Simulation summary

1. LuGeBi (Cmcm): hybrid DFT (HSE06) theoretical E_gap 0.0 eV
2. monoclinic Sc2InGaN4 (#8): hybrid DFT (HSE06) theoretical E_gap 2.6 eV
3. orthorhombic Sc2AgAl (#63): HISS theoretical E_gap 0.0 eV
4. rhombohedral ordered Ga0.5Al0.5N (#166): HSE03 theoretical E_gap 3.5 eV
5. monoclinic Au2CdSiSeTe3 (#8): BEEF-vdW theoretical E_gap 0.2 eV
6. orthorhombic CaLaRhPt (#38), on the lattice of CaLaRhNi: DFT (PBEsol) theoretical E_gap 0.0 eV
7. tetragonal Ag2CuSnS4 (#82): hybrid DFT (HSE06) theoretical E_gap 0.0 eV
8. orthorhombic V5Pd (#65): rev-vdW-DF2 theoretical E_gap 0.0 eV
9. tetragonal Li2LaAlO4 (#121): r2SCAN+D3(BJ)-ATM theoretical E_gap 5.3 eV
10. hexagonal CdS (#186): GW (G₀W₀@HSE06) theoretical E_gap 2.4 eV [experimental value: CdS (phase not stated): band gap = 2.4 eV (bulk macrocrystals)]
11. tetragonal OsGaIn (#107), on the lattice of OsGaAl: WC theoretical E_gap 0.0 eV
12. hexagonal ordered GaTe0.5Se0.5 (#187): HSE06+D3 theoretical E_gap 1.0 eV [experimental value: GaTe0.5Se0.5 (alloy, monoclinic, C2/m): band gap = 1.8 eV (nanostructure, photoluminescence)]
13. monoclinic BaSrBi2B2S8 (#8): hybrid DFT (HSE06) theoretical E_gap 2.6 eV
14. orthorhombic Sn8SSe6Te (#65), on the lattice of Pb8SSe6Te: HISS+SOC theoretical E_gap 0.0 eV
15. orthorhombic BPS4 (#23): GLLB-SC theoretical E_gap 3.7 eV [experimental value: BPS4 (alloy, Ibam): band gap = 3.3 eV (UV-vis-NIR spectroscopy)]
16. rhombohedral Pd3MoSe5 (#146): optB86b-vdW theoretical E_gap 0.0 eV
17. monoclinic GaAlB2N4 (#6): DSH theoretical E_gap 5.9 eV
18. rhombohedral Li7TaO6 (#146), -1.5% biaxial strain in the (11-20) plane: hybrid DFT (HSE06) theoretical E_gap 6.1 eV
19. monoclinic Li3Tl2Br5 (#12): DD-r2SCANH+SOC theoretical E_gap 4.7 eV
20. hexagonal Rh3Ga (#194): hybrid DFT (HSE06) theoretical E_gap 0.0 eV
21. cubic CaPdBi (#216): hybrid DFT (HSE06) theoretical E_gap 0.0 eV
22. tetragonal HfScAg8 (#83): DFT (r2SCAN) theoretical E_gap 0.0 eV
23. ilmenite CdSnO3, +2.4% biaxial strain in the (10-10) plane: DFT (r2SCAN) theoretical E_gap 1.6 eV [experimental value: unstrained CdSnO3 (ilmenite, R-3): band gap = 3.07 eV]
24. high-pressure clinoenstatite (MgSiO3), -2.25% biaxial strain in the (001) plane, other dimensions held: DFT (PBEsol) theoretical E_gap 4.8 eV [experimental value: unstrained MgSiO3 (enstatite, Pbca): band gap = 8.8 eV (300 K, normal-incidence specular reflectance)]